DFT (PBE) run on PbCdTi₂ [Pmmm, no. 47], Mg-on-Cd substitution, 1/8 substitution finished: a-axis lattice constant = 3.079 Å, b-axis lattice constant = 4.252 Å, length of lattice vector c = 6.071 Å, avg. dopant–NN distance (12 neighbors) = 3.017 Å, ΔV_atom/V_atom = -0.034 %
PBE+D3(BJ) run on aluminum chloride oxide [Pmmn, no. 59] finished: a-axis lattice constant = 3.149 Å, b-axis lattice constant = 3.635 Å, length of lattice vector c = 7.825 Å, crystallographic density D_x = 2.908 g cm⁻³, average nearest-neighbor distance = 2.013 Å, mean layer spacing = 7.825 Å; vs measured: a = 3.61, b = 3.62, c = 7.67 Å (diffraction, on the paper's own axes), density = 2.6 g/cm³ (powder, X-ray density, X-ray diffraction)